Within rev-vdW-DF2, AsFI2 in Cm is found to have an E<sub>form</sub> of -1.0 eV/atom.
Within PET-OMat-S (machine-learned potential), Gd2S3-type Y2O3 in Pnma (-3% uniaxial strain along [010]) is found to have an atomic volume of 13 Å3/atom. As measured, unstrained Y2O3 (Ia-3) has a volume of 14.81 Å³/atom (diffraction).
Within PET-OMat-S (machine-learned potential), monoclinic Co<sub>5</sub>Pd<sub>2</sub>Ni<sub>5</sub> in C2/m (remark: without LO-TO splitting) is found to have a highest phonon wavenumber at q = 0 (without LO–TO splitting) of 262 1/cm.
Within r2SCAN+rVV10, rhombohedral MoSn<sub>2</sub>S<sub>3</sub>Se<sub>3</sub> in R3 is found to have a density of states within about 0.2 eV of the Fermi energy of 0.279 states/eV per atom.
Within DFT-PBEsol, monoclinic Fe<sub>5</sub>Co<sub>2</sub>Ni<sub>5</sub> in C2/m is found to have a density of states within about 0.4 eV of the Fermi energy of 0.980 states/eV per atom, a spin polarization P close to the Fermi level of -43.51 %, a VRH shear modulus G of 93.63 GPa, a Young's modulus (Voigt–Reuss–Hill average) of 245.6 GPa, a maximum atom-resolved spin moment of 2.664 Bohr magnetons and a VRH Poisson's ratio of 0.312.
Within DFT-PBEsol, trigonal Ta<sub>2</sub>TiSiC<sub>4</sub> in P3m1 (P3m1 ordering, 40% unlike pairs) is found to have a density of states within about 0.4 eV of the Fermi energy of 0.405 states/eV per atom.
Within PET-OMAD-S (machine-learned potential), Ga4As3Sb in P-43m is found to have an empirical-model Hv of 5.350 GPa, an isotropic aggregate V<sub>P</sub> of 4.464 km s⁻¹, a polycrystalline shear wave velocity of 2.565 km s⁻¹ and a Debye temperature from elastic constants of 293.6 K.
Within r2SCAN+SOC, Nb4C3P in R-3m is found to have an atomic volume of 12 Å3/atom.